HgSe₃Te₂Zn₄ [R3m] / GGA-PBE (remark: doubtful: it includes the strain energy of another functional's geometry) / formation energy -0.47 eV/atom
Co₇Fe [Cmm2], uniaxially strained by +1% along [010] / GGA-PBE / lattice constant a 4.976 Å / lattice constant b 8.211 Å / lattice constant c 4.306 Å / density 8.841 g/cm³ / mean distance to the nearest neighbour 2.475 Å / shortest distance from Co to its first shell of neighbours 2.471 Å
Ge / PBEsol+D3(BJ) / volume 22.2 Å³/atom; vs measured: volume 22.63 Å³/atom (diffraction)
F₆O₄PbZr₃ [Fm-3m], under an applied pressure of 8 GPa / GGA-PBEsol (remark: without LO-TO splitting) / highest zone-center phonon frequency 680 cm-1
La₄O₄SSe [P2/m], +3.6% biaxial strain parallel to (001) / GGA-PBE / hole mass (harmonic mean over directions) 1.061 m_e / energy relative to the unstrained cell 24.90 meV/atom / mean in-plane stress, positive in tension 5.124 GPa
BaCaO₆Sn₂ [P4/mmm] / MACE-MPA-0 (machine-learned potential) / shear modulus (Hill average) 80.13 GPa / Young's modulus (Hill average) 202.3 GPa / elastic constant C11 262.8 GPa / elastic constant C12 87.46 GPa / elastic constant C13 77.55 GPa / elastic constant C33 266.6 GPa
Pb₂SSe [R-3m] / GGA-PBE / lattice constant a 4.321 Å / lattice constant c 21.17 Å / density 7.644 g/cm³ / mean distance to the nearest neighbour 3.037 Å / shortest distance from Pb to its first shell of neighbours 3.017 Å / longest distance from Pb to its first shell of neighbours 3.095 Å
BiBrCa₂ [P-6m2] / PET-OMat-S (machine-learned potential) (remark: without LO-TO splitting) / highest zone-center phonon frequency 224 cm-1
MoSeTe, 2D form / PW91 / calculated smallest direct gap 1.411 eV
NiPt₃Si₈Ti₄ [Pm] / r²SCAN / volume 15.2 Å³/atom
Zn5S4Se [R3m] / PET-OMat-S (machine-learned potential) / formation energy -0.79 eV/atom
Mg₅Se₂Te₃ [I-4m2] / GGA-PBEsol / volume 30.3 Å³/atom
CNTi₄ [I-4m2], +1% biaxial strain parallel to (001) / rev-vdW-DF2 / calculated band gap 0.00 eV
AgAlCl₄ [P-42c] / PET-OMat-S (machine-learned potential) / volume 32.0 Å³/atom
Nb / GFN1-xTB (tight binding) / shear modulus (Hill average) 35.86 GPa / Young's modulus (Hill average) 95.97 GPa / elastic constant C11 140.7 GPa / elastic constant C12 77.88 GPa / elastic constant C44 39.16 GPa / Poisson's ratio (Hill average) 0.338; vs measured: shear modulus 36.7 GPa (bcc), Young's modulus 104 GPa (bcc, polycrystal, 298 K, commercial purity), C11 250.3 GPa (single crystal, 77 K, ultrasonic pulse-echo), C12 139 GPa (bcc, single crystal), C44 28.7 GPa (single crystal, 300 K), Poisson's ratio 0.4 (polycrystal, 295 K)
BiI [Pm-3m] / SCAN (remark: doubtful) / density of states within about 0.2 eV of the Fermi level 0.788 states/eV per atom